Formula; Space group; System; Method; Remark; Volume [Å³/atom]; measured
NiPd3Pt4Si8; Pm; biaxially strained by +2% in the (001) plane; PBEsol; -; 15; -
wurtzite gallium(III) phosphide; -; -; PBEsol; -; 20; GaP (F-43m): volume 20.24 Å³/atom (diffraction)
copper zinc tin sulfide; I-42m; -; rev-vdW-DF2; doubtful; 20; Cu2ZnSnS4 (I-4): volume 20.02 Å³/atom (293 K, diffraction)
Pt2NBr; P-4m2; -; r²SCAN; -; 17; -
lithium gallium oxide; P4/mmm; -0.8% [001] uniaxial strain; LDA; -; 8; unstrained LiGaO2 (Pna21): volume 10.75 Å³/atom (diffraction)
MoW3S4Se4; Pmm2; at 2 GPa; rev-vdW-DF2; -; 18; -
Pd4S5F3; Imm2; at 3 GPa; CHGNet 0.3.0 (machine-learned potential); -; 17; -
CrMoS6; P4/mmm; at 4 GPa; vdW-DF-C09; -; 23; -
InTl5Y2; I4/mmm; -; MACE-MPA-0 (machine-learned potential); -; 27; -
rutile-type ZrO2; P42/mnm; -; PBEsol; -; 13; ZrO2 (P21/c): volume 11.72 Å³/atom (diffraction)
ZrCu2P2; P-3m1; +1.2% [0001] uniaxial strain; LDA; -; 15; -
alpha-calcium; -; -; r²SCAN; -; 43; volume 43.93 Å³/atom (298 K, diffraction)
zinc blende cuprous chloride; -; biaxially strained by +1.5% in the (110) plane; CHGNet 0.3.0+D3(BJ) (machine-learned potential); -; 19; unstrained CuCl (F-43m): volume 19.90 Å³/atom (diffraction)
WHfCN; P3m1; -; SevenNet-l3i5 (machine-learned potential); -; 11; -
Hg2SeTe; R3m; -; MACE-MPA-0 (machine-learned potential); -; 34; -
AlN; F-43m; -1% biaxial strain in the (111) plane; PBE+D3(BJ)-ATM; -; 10; unstrained AlN (P63mc): volume 10.43 Å³/atom (diffraction)